According to MACE-MPA-0 (machine-learned potential), monoclinic Ga2AlAs3 (space group Cm, monoclinic) has a volume per atom of 23.6 Å³ per atom. At the MACE-MPA-0 (machine-learned potential) level, cubic BaPbLaPO6 (space group F-43m, cubic) shows a volume per atom of 14.0 Å³ per atom. According to GGA-PBEsol, geikielite (MgTiO3) (space group R-3) has a volume per atom of 10.2 Å³ per atom. Experimentally, it has a volume of 10.25 Å³/atom (diffraction). At the MACE-MPA-0 (machine-learned potential) level, orthorhombic In2AlGaAsSb3 (space group Amm2, orthorhombic) shows a volume per atom of 31.4 Å³ per atom. At the PET-MAD-S 1.6 (machine-learned potential) level, monoclinic In2AlGaAs3Sb (space group Pm, monoclinic) shows a volume per atom of 27.0 Å³ per atom. According to vdW-DF-C09, 3R-MoSe2 (space group R3m) has a volume per atom of 20.3 Å³ per atom. At the PET-OMAD-S (machine-learned potential) level, trigonal SnSi3 (space group P3m1, trigonal) shows a volume per atom of 23.2 Å³ per atom. At the GGA-PBE level, orthorhombic Ag4In3Sn (space group Pmm2, orthorhombic) shows a volume per atom of 22.1 Å³ per atom. At the PET-OMAD-S (machine-learned potential) level, L10 AuCu (space group P4/mmm, tetragonal) shows a volume per atom of 14.2 Å³ per atom. Experimentally, it has a volume of 14.39 Å³/atom (diffraction). According to PET-OMat-S (machine-learned potential), HfMo2TiO8 (space group Pmmm) has a volume per atom of 11.9 Å³ per atom. According to GGA-PBEsol, tetragonal RbMnSb (space group P4/nmm, tetragonal) (remark: not the ground state) has a volume per atom of 30.2 Å³ per atom. Experiment gives it a volume of 31.60 Å³/atom (diffraction). According to PET-OMat-S (machine-learned potential), dreyerite (BiVO4) has a volume per atom of 14.9 Å³ per atom. Measurements on it find a volume of 14.63 Å³/atom (diffraction). At the optB88-vdW level, NaBiS2 (space group R-3m) shows a volume per atom of 24.5 Å³ per atom. According to PET-MAD-S 1.6 (machine-learned potential), trigonal GaAlNP (space group P3m1, trigonal) has a volume per atom of 15.2 Å³ per atom. According to MACE-MPA-0+D3(BJ) (machine-learned potential), monoclinic Mg5CdSeTe5 (space group Cm, monoclinic) has a volume per atom of 32.2 Å³ per atom. At the GGA-PBE level, AlBN2 (space group P3m1) shows a volume per atom of 8.3 Å³ per atom. At the GGA-PBEsol level, trigonal CdZn2SeTe2 (space group P3m1, trigonal) shows a volume per atom of 27.8 Å³ per atom. At the PET-OMAD-S+D3(BJ) (machine-learned potential) level, orthorhombic AlInAsSb (space group Pmm2, orthorhombic) shows a volume per atom of 27.5 Å³ per atom. At the GGA-PBEsol level, orthorhombic SnGeN2 (space group Ima2, orthorhombic) shows a volume per atom of 13.8 Å³ per atom. At the GGA-PBE level, monoclinic YScAl4N6 (space group Cm, monoclinic) shows a volume per atom of 10.2 Å³ per atom. According to GGA-PBEsol, rhombohedral MgAu2PbSn2 (space group R3m, rhombohedral) has a volume per atom of 24.3 Å³ per atom. At the DFT-LDA level, hexagonal BAs (space group P-6m2, hexagonal) shows a volume per atom of 17.6 Å³ per atom. Experimentally, BAs (F-43m) has a volume of 13.63 Å³/atom (diffraction). According to vdW-DF, cubic Ag3Zn (space group Pm-3m, cubic) has a volume per atom of 18.3 Å³ per atom. According to SevenNet-l3i5 (machine-learned potential), Al3As2Sb (space group I-4m2) has a volume per atom of 26.0 Å³ per atom.